Crystal & Space group & Case & Method & Remark & Result & experimental value \\
\hline
Sr & Im-3m & (110) surface, 13.2 Å film & PW91 & doubtful & electronic density of states near the Fermi level (within about 0.2 eV) 1.143 states/eV per atom & - \\
cubic Nb$_{6}$BiSb & Pm$\bar{3}$, No. 200 & neutral Sb monovacancy (VSb), 32-atom cell & r²SCAN & doubtful & electronic density of states near the Fermi level (within about 0.4 eV) 0.772 states/eV per atom & - \\
tetragonal Co$_{3}$NiSi$_{8}$ & I4/mmm, No. 139 & Fe substitutional on Ni (FeNi), 1 in 4 & r²SCAN & - & substitution energy 1.2 eV & - \\
hexagonal HfWN$_{2}$ & P$\bar{6}$m2, No. 187 & - & SevenNet-l3i5 (machine-learned potential) & - & C$_{44}$ 98.70 GPa; VRH Poisson's ratio 0.375; longitudinal acoustic velocity (polycrystalline average) 5.957 km/s; S-wave velocity of the polycrystalline material 2.665 km/s; elastic-constant Debye temperature T$_{D}$ 399.1 K & - \\
GaSb & I-4m2 & Te substituting for Sb, under +3% of biaxial strain in the (001) plane, 1 in 16 & PBE & doubtful: it includes the strain energy of another functional's geometry & substitution energy 0.0 eV & - \\
(11$\bar{2}$0) trigonal ZrV$_{2}$CN$_{2}$ surface & P3m1, No. 156 & 9.1 Å film & PET-OMat-S (machine-learned potential) & - & surface energy per unit area 2.0 J/m² & - \\
orthorhombic MoReS$_{4}$ & Pmma, No. 51 & nanosheet, 1 layer & vdW-DF2 & - & electronic density of states near the Fermi level (within about 0.2 eV) 0.487 states/eV per atom & - \\
orthorhombic NiGe & Pnma & - & PBEsol & doubtful: it includes the strain energy of another functional's geometry & E$_{form}$ -0.4 eV per atom & - \\
(110) zinc blende aluminium phosphide surface & F$\bar{4}$3m, No. 216 & 5.8 Å film & WC & - & CBM depth below vacuum 5.1 eV & - \\
orthorhombic WB$_{4}$ (tungsten tetraboride) & Immm, No. 71 & neutral W monovacancy (VW), under +1.5% of biaxial strain in the (001) plane, 40-atom cell, W-rich & PBE & doubtful: it includes the strain energy of another functional's geometry & formation enthalpy 4.3 eV & - \\
trigonal Cd$_{3}$ZnSe$_{3}$Te & P3m1, No. 156 & Sb substitutional on Te (SbTe), 1 in 4 & revPBE & doubtful: the moment doesn't fit the electron count, so bands are partly filled on this k-mesh & total spin moment m$_{s}$ of the cell 0.556 μ_B; highest spin magnetic moment among all atomic sites 0.227 μ_B & - \\
rhombohedral PdZnAl$_{4}$ & R$\bar{3}$m, No. 166 & - & PBEsol & - & electronic density of states near the Fermi level (within about 0.2 eV) 0.306 states/eV per atom & - \\
(010) orthorhombic TaNbP$_{2}$ surface & Imm2, No. 44 & 10.0 Å film & r2SCAN+SOC & doubtful: it includes the strain energy of another functional's geometry & surface energy per unit area 2.8 J/m² & - \\
rhombohedral MoSeTe & R3m, No. 160 & - & r²SCAN & - & reciprocal of the direction-averaged inverse hole effective mass 0.998 m_e & - \\
(11$\bar{2}$0) trigonal CdHgTe$_{2}$ surface & P3m1, No. 156 & 9.2 Å film & LDA & - & calculated band gap 1.1 eV & - \\
Ni2In-type Zr$_{2}$Al & - & neutral Al monovacancy (VAl), 36-atom cell, Zr-rich & PBEsol & - & formation enthalpy 2.0 eV & - \\
(010) monoclinic Ge$_{2}$BiSbTe$_{5}$ surface & Cm, No. 8 & 9.1 Å film & HSE06 & doubtful & ionisation energy 5.0 eV & - \\
(001) anatase hafnia surface & I4$_{1}$/amd, No. 141 & 13.1 Å film & PBEsol & - & CBM depth below vacuum 2.4 eV & HfO2 (phase not stated): electron affinity 2.7 eV \\
(11$\bar{2}$0) trigonal Pb$_{3}$S$_{2}$Se surface & P$\bar{3}$m1, No. 164 & 4.2 Å film & MACE-MPA-0 (machine-learned potential) & - & surface energy per unit area 0.2 J/m² & - \\
trigonal TiSnTaS$_{6}$ & P3m1, No. 156 & neutral Ti monovacancy (VTi), 36-atom cell & PBE+D3(BJ) & - & average nearest-neighbor outward relaxation at the defect site 0.014 Å; maximum host-atom displacement 0.111 Å & - \\
Ca2MgCdF8 & Pmm2 & - & PBE & - & mass density 3.932 g/cc; average nearest-neighbour interatomic distance 2.265 Å; length of lattice vector a 3.837 Å; cell length b 5.393 Å; cell parameter along the c axis 7.528 Å; average nearest-neighbor distance around Cd (CN = 8) 2.360 Å & - \\
rhombohedral WSSe & R3m, No. 160 & nanosheet, 3 layers & HSE06@PBE & - & calculated band gap 1.0 eV & WSSe (R3m): optical gap 1.84 eV (film, 1 layer, photoluminescence band centre) \\
orthorhombic InAl$_{2}$As$_{3}$ & C222, No. 21 & P substitutional on As (PAs) (next to 3 Al and 1 In), 1 in 12 & MACE-MPA-0 (machine-learned potential) & - & substitution energy -0.2 eV & - \\
(11$\bar{2}$0) rhombohedral Al$_{2}$PAs surface & R3m, No. 160 & 9.9 Å film & HSEsol & - & ionisation energy 6.0 eV & - \\